compound, symmetry, method, calculated band-gap energy [eV], observed
zinc-blende magnesium selenide, -, DFT (LDA), 2.54, "band gap = 4.05 eV (zinc blende, 300 K)"
lanthanum scandium oxide (LaScO3), R-3, DFT-HSE06, 5.56, LaScO3 (Pnma): band gap = 6.0 eV (onset of optical conductivity)